r2SCAN+rVV10 predicts that HgZn3Se2Te2 (P3m1) (remark: doubtful: the gap is so narrow that the bands may be crossed or inverted) has a calculated Eg of 0.1 eV.

HISS predicts that IrGe (Pnma) has a calculated Eg of 0.0 eV. In the lab, it shows a band gap of 0 eV (a metal, no gap).

HSE predicts that Co3Ag2Ni3 (P3m1) has a calculated Eg of 0.0 eV.

HSE gives NaSe (R3m) a calculated Eg of 1.4 eV.

PBEsol+D3(BJ) predicts that NaAgSe (F-43m) (remark: doubtful: the gap is so narrow that the bands may be crossed or inverted) has a calculated Eg of 0.0 eV.

SG4 predicts that ScCu4ZnAl2 (P4/mmm) has a calculated Eg of 0.0 eV.

TM gives PdAuIn2 (P-3m1) a calculated Eg of 0.0 eV.

r²SCAN gives TaRu5Si4 (P4/mmm) (+0.75% biaxial strain in the (110) plane) a calculated Eg of 0.0 eV.